formula	symmetry	system	theory	remark	result	expt.
WNbO4	Cmmm	-	DFT (PBE)	-	density of electronic states g(E) within roughly 0.2 eV on either side of the Fermi level 0.492 states/eV per atom	-
HfZrTiN3	C2	-	WC	-	density of electronic states g(E) within roughly 0.4 eV on either side of the Fermi level 0.396 states/eV per atom	-
SnGe2N4	P21/m	(010) surface, 8.1 Å film	DFT (PBE)	-	ionisation energy 5.78 eV	-
CoCuSi2 (010) surface	Pmn2_1	10.4-Å-thick slab	DFT (PBEsol)	doubtful: it includes the strain energy of another functional's geometry	surface energy per unit area 2.03 J/m2	-
wurtzite gallium phosphide (11-20) surface	-	7.8-Å-thick slab	HSE06@PBE	-	calculated electronic band gap 2.44 eV	GaP (P63mc): band gap 2.19 eV (nanostructure, film, 10 K, photoluminescence excitation)
GaBO2S	Ima2	(010) surface, 18.0 Å film	DFT-LDA	-	ionisation energy 6.43 eV	-
FeCoB	Fmmm	-	PET-OMat-S (machine-learned potential)	-	formation enthalpy -0.28 eV per atom	-
V2RuCoGe2 (100) surface	Pmn2_1	5.7-Å-thick slab	DFT (r2SCAN)	-	surface energy per unit area 1.97 J/m2	-
GaTeCl	Pnnm	isolated sheet, 3-layer	PBE+D3(BJ)	-	m_e* 0.32 m₀	-
ordered GaSb0.5As0.5	P3m1	neutral antimony-site vacancy (site 1 of 3), 36-atom simulation cell, with respect to the elemental phases	WC	doubtful: it includes the strain energy of another functional's geometry	formation energy 2.63 eV	-
Co3ZnSi5 (11-20) surface	P3m1	7.6-Å-thick slab	DFT (PBE)	-	calculated electronic band gap 0.00 eV	-
Hf6ZrTiN8	Fm-3m	-	PET-OMat-S (machine-learned potential)	-	bulk modulus K 252 GPa	-
ordered InGa0.5Al0.5O3	R3	neutral indium-on-aluminum antisite, 40-atom simulation cell, with respect to the elemental phases	WC	doubtful: it includes the strain energy of another functional's geometry	formation energy 4.66 eV	-
ordered Nb0.5Ta0.5Si	Pmm2	silicon-site arsenic (next to 2 Nb, 6 Si and 4 Ta), 25% As doping	vdW-DF	-	density of electronic states g(E) within roughly 0.4 eV on either side of the Fermi level 0.610 states/eV per atom	-
PtNiGe2	P21/m	(010) surface, 3.6 Å film	DFT (PBEsol)	-	mean nearest-neighbor separation 2.415 angstrom; slab thickness between the outermost nuclei 2.735 angstrom; minimum distance between any two atoms 2.384 angstrom	-
ZrPI	P3m1	isolated sheet, 1 ML	PBE+D3(BJ)	doubtful	ionisation energy 6.41 eV	-
3R-copper indium oxide (11-20) surface	-	6.7-Å-thick slab	DFT (PBE)	-	surface energy per unit area 0.80 J/m2	-
ordered AlP0.8As0.2	R3m	arsenic-site sulfur, 1 out of 4	DFT-LDA	-	lattice parameter a 3.869 angstrom; cell parameter along the c axis 47.19 angstrom; average nearest-neighbor distance at the 4-coordinate dopant site 2.413 angstrom; change in average atomic volume -1.040 %	-
gallium selenide (11-20) surface	P6_3/mmc	5.8-Å-thick slab	AM05	doubtful: it includes the strain energy of another functional's geometry	surface energy per unit area 0.46 J/m2	-
vanadium dioxide(B)	C2/m	(001)-oriented surface, 18.5-Å-thick slab	PET-OMat-S (machine-learned potential)	-	surface energy per unit area 0.56 J/m2	-
SnPbSi4C3Ge3	Cm	-	DFT-LDA	-	density of electronic states g(E) within roughly 0.4 eV on either side of the Fermi level 0.246 states/eV per atom	-
Bi4S3Te3	C2/m	sheet, 2 layers	DFT-LDA	-	conduction band minimum below the vacuum level 5.32 eV	-
ordered BiSbSe1.5Te1.5	-	tellurium-site chlorine (site 2 of 3) in a sheet, 1 out of 6	DFT (PBEsol)	doubtful	work function φ 4.61 eV	-
ε-dititanium nitride (100) surface	P4_2/mnm	9.9-Å-thick slab	DFT (PBE)	-	density of electronic states g(E) within roughly 0.2 eV on either side of the Fermi level 1.065 states/eV per atom	-
boron thiophosphate	I222	phosphorus-site germanium, 25% Ge doping	DFT (PBE)	-	calculated max. energy gap near E_F 1.587 eV; calculated ε(lowest unoccupied) − ε(highest occupied) 0.000 eV	undoped BPS4 (alloy, Ibam): band gap 3.3 eV (UV-vis-NIR spectroscopy)
rhombohedral bismuth ferrite	R3c	neutral oxygen-site vacancy, cell size N_atoms = 40	DFT (r2SCAN)	-	net μ_spin per cell 0.000 μB; maximum site-projected spin moment 3.744 μB	-
Co3Au (111) surface	Pm-3m	6.3-Å-thick slab	DFT (PBEsol)	-	density of electronic states g(E) within roughly 0.2 eV on either side of the Fermi level 0.872 states/eV per atom; maximum site-projected spin moment 1.764 μB	-
La3YO6	P3m1	neutral oxygen-site vacancy (site 2 of 6), 30-atom simulation cell, with respect to the elemental phases	MACE-MPA-0 (machine-learned potential)	-	formation energy 5.73 eV	-
Al3GaTeSeS2	-	sheet	HSE06@PBE	doubtful	conduction band minimum below the vacuum level 3.52 eV	-
Y3Ag2	P4/mbm	-	DFT (PBE)	-	density of electronic states g(E) within roughly 0.2 eV on either side of the Fermi level 1.447 states/eV per atom	-
TeSe2	C2	-	DFT (PBE)	-	cell volume per atom 29.5 Å3/atom	-
GaAl3PSb3	Pm	-	GW (G₀W₀@PBE)	-	calculated electronic band gap 1.01 eV	-